DFT-PBE run on LaAlY2O6 in P3m1 (remark: doubtful) finished: directionally averaged hole effective mass (harmonic mean) = 8.001 m_0
DFT-PBE run on FePtPdNi in Pmmm, +1.2% (010) biaxial strain finished: DOS near EF (about ±0.2 eV) = 0.878 states/eV per atom, spin polarisation in the vicinity of the Fermi level = -55.84 %, largest atomic spin magnetic moment = 3.194 μ_B, energy relative to the unstrained structure = 2.747 meV/atom, average in-plane stress (tensile positive) = 2.703 GPa
DFT-PBEsol run on Sr2HfMnO6 in P4/mmm, +3% uniaxial strain along [100] (remark: not the ground state) finished: length of lattice vector c = 7.754 Å, ρ_calc = 6.632 g/cm^3, mean nearest-neighbor separation = 2.090 Å, minimum distance from O to its nearest neighbors = 1.825 Å, distance from O to its farthest first-shell neighbor = 2.054 Å, avg. transverse strain εT = -0.531 %
PET-OMat-S+D3(BJ) (machine-learned potential) run on WSTe in R3m, +0.5% (0001) biaxial strain finished: lowest zone-centre optic mode frequency (negative when imaginary) = 156.1 cm^-1
DFT-PBE run on NaCl-type cadmium(II) telluride finished: volume per atom = 29.2 Å³ per atom; vs expt.: CdTe (F-43m): volume 34.01 Å³/atom (diffraction)
DFT-PBEsol run on CuZr in Pm-3m finished: DOS near EF (about ±0.2 eV) = 1.354 states/eV per atom, ⟨vF⟩ = 3.060 10⁵ m/s
DFT-PBEsol run on TaNbO5 in P21/m, +1.2% (001) biaxial strain finished: a-axis lattice constant = 3.889 Å, lattice constant b = 7.804 Å, length of lattice vector c = 6.745 Å, ρ_calc = 5.994 g/cm^3, mean nearest-neighbor separation = 1.937 Å, minimum distance from Ta to its nearest neighbors = 1.926 Å
DFT-r2SCAN run on L12 MgAg3 in Pm-3m finished: volume per atom = 17.5 Å³ per atom; vs expt.: volume 17.34 Å³/atom (diffraction)
DFT-PBE run on Li2HfMoO6 in R3 finished: volume per atom = 10.9 Å³ per atom
DFT (LDA) run on W2Mo2S7Se in Pm finished: directionally averaged hole effective mass (harmonic mean) = 0.713 m_0
vdW-DF-cx run on B2 TaMo finished: volume per atom = 16.5 Å³ per atom
rev-vdW-DF2 run on SnSi4C3Ge2 in R3m finished: formation energy per atom = 0.10 eV per atom